Calculations on Cd3Zn2S4Se [R3m] with SG4 yield a cell volume per atom of 23.1 Å³ per atom.

With r²SCAN, we obtain for MgPb2SnS4 [P2/m] (+2.4% axial strain along [100] at fixed cross-section) a lowest ω_opt(Γ) (< 0 if imaginary) of -29.81 cm⁻¹.

Calculations on La6Al3ZnCd2 [Cmmm] with r²SCAN+D4+SOC yield a ΔEf of -0.37 eV per atom.

With PBEsol, we obtain for CsCl-type RuAl a density of states within about 0.2 eV of the Fermi energy of 0.780 states/eV per atom, a mean Fermi velocity ⟨vF⟩ of 5.672 10⁵ m/s, a GH of 115.6 GPa, a modulus of elasticity (Hill average) of 295.4 GPa, an elastic constant C11 of 340.9 GPa and an elastic constant C12 of 161.4 GPa. In experiments on it, the shear modulus is 106 GPa (polycrystal, experimental column of Table 8) and the Young's modulus is 271 GPa (polycrystal, experimental column of Table 8).